First-principles data

copper indium sulfide (space group Cmmm) was studied in r²SCAN, where its formation energy equals -0.6 eV per atom. In experiments on CuInS2 (I-42d), the formation enthalpy is -222 kJ/mol (give or take 0.034, from 902 to 1,110 K, by Knudsen-cell mass spectrometry).
Ta3BiS6 (space group R-3c) was studied in HSE, where its formation energy equals -1.1 eV per atom.
the (001) NiCoYSi2 surface (space group I-4m2) was studied in GGA-PBEsol, where its surface energy equals 1.9 J/m².
Within PBEsol, with HSE06's band energies, Ag2BaO2 (space group I41/amd) (carriers: electrons) is found to have an acoustic phonons' share of the electrons' resistance, to the nearest 5% of 0.00 % and an electrons' density-of-states mass on HSE06's bands of 1.32 mₑ.
the (110) FeMnGdO5 surface (space group Pbam) was studied in r²SCAN, where its surface energy equals 1.4 J/m².
Within r²SCAN, Sn4RuK2 (space group I4/mcm) is found to have a volume of 37 Å³ per atom.
the (100) Ag3MgSc4 surface (space group Pmmm) was studied in r²SCAN, where its surface energy equals 1.3 J/m².
Within Boltzmann equation in r²SCAN+rVV10, rutile germania (space group P42/mnm) (temperature: 300) is found to have a mean lattice thermal conductivity at 300 K by the Boltzmann equation in r2SCAN of 49.58 W/(m K), a lattice thermal conductivity in r2SCAN with dispersion forces at 300 K in the worst direction of 41.9 W/(m K), a ratio of the best direction's lattice thermal conductivity to the worst's at 300 K by the Boltzmann equation in r2SCAN of 1.55, a mean width of the phonons, as a share of their frequency, at 300 K by the Boltzmann equation in r2SCAN of 0.80 % and a share of the lattice thermal conductivity that is tunnelling between modes at 300 K by the Boltzmann equation in r2SCAN of 1.00 %. In experiments on GeO2 (P42/mnm), the thermal conductivity is 52.9 W/(m K) (film, 1100 nm, along c, 300 K, time-domain thermoreflectance).
Within r²SCAN, NbTiB2 (space group Amm2) is found to have a volume of 11 Å³ per atom.
the (21-30) Al2Nb2ZrHf3 surface (space group P-6m2) was studied in r²SCAN, where its surface energy equals 2.0 J/m².
Within r²SCAN, W5O14 (space group Cmmm) is found to have a calculated band gap of 0.0 eV.
Ge2TeCl3 (space group P3m1) was studied in r²SCAN+rVV10, where its width of the hyperbolic range of photon energy equals 0.31 eV, its chroma C* equals 11, its lightness L* equals 53, its redness a* equals 2, its yellowness b* equals -10 and its least plasma energy over polarisations equals 0.11 eV.
WNiB2 (space group Pnma) was studied in r²SCAN, with independent particles, where its film's extinction coefficient k at 193 nm equals 2.02, its film's refractive index n at 193 nm equals 2.09 and its thickness for an optical density of 3 at 193 nm equals 52 nm.
Y2PaCo2 (space group C2/c) was studied in GGA-PBEsol, where its magnetic moment equals 0.0 μB per atom.
BeHf3BN2 (space group R3m) (spin-orbit: if heavy) was studied in the Boltzmann equation for a metal (on r²SCAN's electron-phonon coupling, with PBEsol's spin-orbit correction), where its phonon-limited resistivity at 300 K in r2SCAN, with any correction for spin-orbit coupling equals 12.48 μΩ cm, its phonon-limited resistivity at 300 K along the best direction in r2SCAN, with any correction for spin-orbit coupling equals 12.20 μΩ cm, its ratio of the highest to the lowest resistivity by direction in r2SCAN, with any correction for spin-orbit coupling equals 1.07, its mean free path of electrons at 300 K in r2SCAN, with any correction for spin-orbit coupling equals 13.8 nm, its Drude lifetime of the electrons at 300 K in r2SCAN, with any correction for spin-orbit coupling equals 15.1 fs and its resistivity at 300 K of a square wire 8 nm wide in r2SCAN, with any correction for spin-orbit coupling equals 33.8 μΩ cm.
Within r²SCAN, MoKAs (space group P63/m) is found to have a formation energy of -0.4 eV per atom.
Within r²SCAN, the (112) NiNb2 surface (space group I4/mcm) (nonmagnetic calculation) is found to have a surface energy of 2.6 J/m².
GaHgCuAgS4 (space group I-4) was studied in r²SCAN, where its volume equals 21 Å³ per atom.
Within r²SCAN, the (010) surface of NiCu4Al5 (space group C2/m) (no spin) is found to have a surface energy of 1.6 J/m².
RhNiFe4 (space group P3m1) was studied in r²SCAN, where its bulk modulus equals 190 GPa.
the (01-12) KCsSb surface (space group R-3m) was studied in r²SCAN+rVV10, where its surface energy equals 0.3 J/m².
MgBe7Te8 (space group Cmc21) was studied in r²SCAN+rVV10, where its density equals 4.87 g/cm³, its energy above competing phases equals 31 meV/atom and its cohesive energy equals 3.57 eV/atom.
CdSb2I2 (space group R-3m) was studied in vdW-DF-cx, where its density equals 5.85 g/cm³ and its energy above competing phases equals 60 meV/atom.
Within AMSET without the carriers' screening of phonons (r²SCAN's bands fitted to HSE06's, with spin-orbit coupling), Sn4AlInNa2 (space group Cc) (temperature: 900, bands: hse06, carriers: electrons, doping: 19) is found to have a mobility of electrons at 900 K by AMSET of 60 cm²/(V s), a mobility of electrons at 900 K by AMSET along the second-best axis of 59 cm²/(V s), a share of polar phonons in the pure crystal's scattering of electrons at 900 K of 92 %, a rate at which polar phonons scatter electrons in the pure crystal at 900 K of 61.0 per ps, a mobility with 10¹⁹ electrons per cm³ at 900 K by AMSET of 54 cm²/(V s) and a conductivity with 10¹⁹ electrons per cm³ at 900 K by AMSET of 91 S/cm.